Computed values

At the PET-OMat-S (machine-learned potential) level, RuWNiAl in F-43m shows a lowest optical phonon at the zone centre (negative if imaginary) of 141.3 cm⁻¹.
According to PBE, Sc2In2AlN5 in R3m, #160 ((0001) biaxial strain, ε = +2.4%) has a volume of 12.0 Å³ per atom.
According to PBEsol, AuCuIn2O4 in C2/m, #12 has a volume of 14.2 Å³ per atom.
At the PET-OMAD-S (machine-learned potential) level, 3C-gallium monophosphide ((110) biaxial strain, ε = +1%) (remark: without LO-TO splitting) shows a top optical phonon of 343 cm⁻¹. When unstrained GaP (zinc blende, F-43m) is measured, the highest zone-centre phonon is 367 cm⁻¹ (Raman spectroscopy).
According to EAM (force field), Pd in Fm-3m has a volume of 14.7 Å³ per atom. Experimentally, it has a volume of 14.71 Å³/atom (diffraction).
At the PBE level, layered perovskite SRO214 ((001) biaxial strain, ε = -1.6%) shows a net moment of 0.03 μB per atom.
At the HSE03 level, a 2D slab of HfSn2S6 shows a calculated band gap of 1.64 eV.
According to PBEsol, Pb2ZnSSe2 in I-4m2, #119 has a mean electron mass of 0.53 electron masses.
According to PBEsol, In2Al2N3As in Cm, #8 (uniaxial strain ∥ [010]: +1.2%) has a longest distance from Al to its first shell of neighbours of 2.047 Å and a mean transverse strain of -0.362 %.
According to PBE, Hg2Zn2S3Se in Pm (remark: doubtful: the gap is so narrow that the bands may be crossed or inverted) has a calculated smallest direct gap of 0.084 eV.
At the optB88-vdW level, Ba3Ti2SnO9 in Cmmm, #65 (remark: doubtful: it includes the strain energy of another functional's geometry) shows an energy of formation of -3.12 eV per atom.
According to PBEsol, Pb2HfZrO6 in P4/mmm (at 4 GPa) has a volume of 13.7 Å³ per atom.
At the PBE level, coloradoite (mercury(II) telluride) shows a volume of 36.9 Å³ per atom. Experiment gives it a volume of 33.85 Å³/atom (diffraction).
At the HSE06@PBE level, SnGeO4 in Cc shows a calculated smallest direct gap of 4.440 eV.
At the SevenNet-0 (machine-learned potential) level, L10 MnGa shows a volume of 13.5 Å³ per atom.
At the rVV10 level, GeBiSbTe4 in R3m, #160 shows a lowest optical phonon at the zone centre (negative if imaginary) of 34.48 cm⁻¹.